Simulation summary

formula & space group & case & theory & remark & result & expt. \\
\hline
trigonal Mg$_{4}$SSe$_{2}$Te & P3m1 & - & DFT-PBE & - & CBM effective mass 0.21 m_0 & - \\
trigonal GeSi$_{4}$C$_{5}$ & P3m1 & - & DFT-PBE & - & harmonic mean of the directional hole effective masses 0.573 m_0 & - \\
trigonal NiCo$_{4}$Rh & P3m1 & +2.25% axial strain in the [1$\bar{1}$00] direction & PET-OMat-S (machine-learned potential) & - & energy difference ΔE with respect to the unstrained lattice 4.905 meV atom⁻¹; σ (uniaxial, tension positive) 5.950 GPa & - \\
wurtzite ZnTe & P6$_{3}$mc & +1% (0001) biaxial strain & MACE-MPA-0+D3(BJ) (machine-learned potential) & - & mean atomic volume 29.1 Å^3/atom & unstrained ZnTe (P63mc): volume = 27.59 Å³/atom (diffraction) \\
rhombohedral AsSbSe$_{3}$ & R3m & - & DFT (LDA) & without LO-TO splitting & maximum zone-center phonon frequency (no LO-TO splitting) 227 cm⁻¹ & - \\
rhombohedral WSSe & R3m & - & DFT-r2SCAN & doubtful: it includes the strain energy of another functional's geometry & ΔH$_{f}$ -0.73 eV per atom & - \\
hexagonal SnIn$_{2}$CdO$_{6}$ & P$\bar{6}$m2 & - & MACE-MPA-0 (machine-learned potential) & - & lowest optical-branch frequency at the BZ center (negative for an imaginary mode) -151.5 cm⁻¹ & - \\
MoAl2 & I4/mmm & - & revPBE & - & electronic density of states near the Fermi level (within about 0.2 eV) 0.901 states/eV per atom; average electron speed at the Fermi level 3.063 10⁵ m/s & - \\